According to r2SCAN, La6Ge2Bi (space group Immm) has a ħω_p of 1.57 eV, an rms band velocity at the Fermi level of 2.04 ×10⁵ m/s, a product of electrical resistivity ρ and carrier mean free path λ of 44.0 ×10⁻¹⁶ Ω m², a lowest Drude plasma frequency of 1.49 eV, a max. plasma freq. of 1.72 eV and a ρλ product along the best axis of 38.0 ×10⁻¹⁶ Ω m².

At the r²SCAN+rVV10 shifted to the HSE06 gap level, C26H28CoN6O8 (space group P-1) shows an energy at which direct absorption first reaches 1 per micrometre of 3.32 eV, a calculated excess of the optical onset over the energy gap of 0.01 eV, an energy at which direct absorption first reaches 10 per micrometre of 5.50 eV, a linear absorption coefficient (direct transitions, 589 nm) of 0.00 per μm and an ideal PCE at 0.5 μm absorber thickness (direct transitions only) of 1.8 %.

At the r2SCAN level, ZnLaGe (space group P63/mmc) shows a maximum ρλ over the transport axes of 88.5 ×10⁻¹⁶ Ω m².

At the r2SCAN level, AgGdO2 (space group P63/mmc) shows a Weiss temperature of -27 K.

At the r²SCAN shifted to the HSE06 gap level, TbTmO4H2 (space group Pm) shows a refractive index in the long-wavelength limit of 1.83, an ion-clamped dielectric constant of 3.36, a refractive index at a wavelength of 589 nm of 1.86, a long-wavelength Δn of 0.048, a birefringence Δn at 589 nm of 0.049 and an Abbe number of 53.

As measured, C5H4ClNO2 (P21/c) has a volume of 11.13 Å³/atom (90 K, diffraction). According to r²SCAN+rVV10, C5H4ClNO2 (space group P21/c) has a cell volume per atom of 11 Å3/atom.

According to r2SCAN, Sc2Fe3Al (space group P63/mmc) has an Al-site V_zz of -0.97 ×10²¹ V/m², a η_Q(Al) of 0.00, an absolute value of the nuclear quadrupole coupling constant of aluminum of 3.44 MHz and a highest NQR transition frequency for Al of 1.03 MHz.

According to r²SCAN+rVV10, CeLiCsBr6 (space group P-31c) has a number of 5p electrons per cesium atom in filled states of 6.0, a normalized first moment of the occupied Cs 5p projected density of states about the VBM of -6.30 eV, a number of 5d electrons per cerium atom in filled states of 2.0, a number of 4f electrons per cerium atom in filled states of 1.0, a normalized first moment of the occupied Ce 4f projected density of states about the VBM of -0.54 eV and a number of 4p electrons per bromine atom in filled states of 5.4.

At the r2SCAN level, Cu4U2As5 (space group I4/mmm) shows a Cu-site V_zz of 0.27 ×10²¹ V/m², a η_Q(Cu) of 0.09, an absolute value of the nuclear quadrupole coupling constant of copper of 1.41 MHz and a highest NQR transition frequency for Cu of 0.708 MHz.

At the r2SCAN level, KMoO6I (space group P21/c) shows a Mo–O nearest-neighbor distance of 1.71 Å, an I–O nearest-neighbor distance of 1.78 Å and a K–O nearest-neighbor distance of 2.77 Å.

According to r²SCAN+rVV10, Sr5Al2As6 (space group Pbam) has a conduction-band effective mass of 0.37 m_e.

According to r2SCAN, Pt8RhLa3 (space group R-3m) has an average Bader volume per La atom of 19.6 Å^3, an average Bader volume per Rh atom of 17.4 Å^3 and an average Bader volume per Pt atom of 19.2 Å^3.

At the r2SCAN level, Hf3AsN (space group Cmcm) shows a spectral reflectance R(λ) at 450 nm of 48 %, a spectral reflectance R(λ) at 550 nm of 52 %, a spectral reflectance R(λ) at 633 nm of 55 % and a spectral reflectance R(λ) at 650 nm of 56 %.

According to r2SCAN, the 99Ru Mössbauer spectrum of MgRu4Si3 (space group P4/mmm) has an isomeric shift of ruthenium referred to Ru metal of -0.45 mm/s, an eQV_zz(Ru) of -0.11 mm/s, a Ru-site V_zz of -1.43 ×10²¹ V/m² and a η_Q(Ru) of 0.10.

According to r2SCAN, the 119Sn Mössbauer spectrum of Sn2NiTi5 (space group Pm) has an average isomer shift relative to CaSnO3 or SnO2 of 1.56 mm/s.

At the r2SCAN level, Cu4YSrBaO8 (space group Amm2) shows a ħω_p of 2.35 eV, an rms band velocity at the Fermi level of 4.19 ×10⁵ m/s, a product of electrical resistivity ρ and carrier mean free path λ of 39.2 ×10⁻¹⁶ Ω m², a lowest Drude plasma frequency of 0.59 eV, a max. plasma freq. of 3.87 eV and a ρλ product along the best axis of 14.9 ×10⁻¹⁶ Ω m².

According to r2SCAN, Ga4SrBa (space group P6/mmm) has a NN Ga–Ga separation of 2.52 Å, a Sr–Ga nearest-neighbor distance of 3.47 Å and a Ba–Ga nearest-neighbor distance of 3.61 Å.

According to r2SCAN, Fr3LuP2O8 (space group P-3m1) has a m_n* parallel to the (001) plane of 0.38 m_e and an electron mass parallel to the c-axis of 0.41 m_e.

At the r2SCAN level, Cu2Pd10La (space group Fmmm) shows an unscreened Drude plasma frequency ħω_p of 3.27 eV, a lowest principal unscreened plasma frequency of 2.85 eV, a lowest bulk plasmon energy of 8.23 eV, a Q_LSP (−ε′/ε″) at 633 nm of 0.15, an absorptance averaged over the solar spectrum in the opaque limit of 39 % and a T_lum (film thickness 10 nm) of 24 %.

At the r2SCAN level, Rh2GdB2C (space group I4/mmm) shows an ε_2^inter(3 eV) of 14 and an ε_2^inter(5 eV) of 6.4.

At the r2SCAN level, CoAl3 (space group Pnma) shows a maximum ρλ over the transport axes of 33.8 ×10⁻¹⁶ Ω m².

According to r2SCAN, Ga2Mg3Sr (space group Immm) has a perceptual lightness L* of 82, a colour parameter a* of 1, a b* of -3 and a metric chroma C*_ab of 3.

At the r2SCAN level, Hf3N4 (space group C2/m) shows a DOS effective mass m_d* of the conduction band of 1.1 m_e, a conduction band effective density of states N_c at 300 K of 3.1e+19 per cm³, a gap to the next-higher conduction band of 1.76 eV, an effective mass (holes) of 0.78 m_e, a hole DOS mass m_dh of 1.7 m_e and an effective density of states for holes at T = 300 K of 5.6e+19 per cm³.

At the r²SCAN with spin–orbit coupling level, Ir5CoCr2 (space group Amm2) shows an orbital magnetic moment of cobalt with spins along c of 0.073 μB and a local orbital moment on Co for spin quantisation along the a axis of 0.077 μB.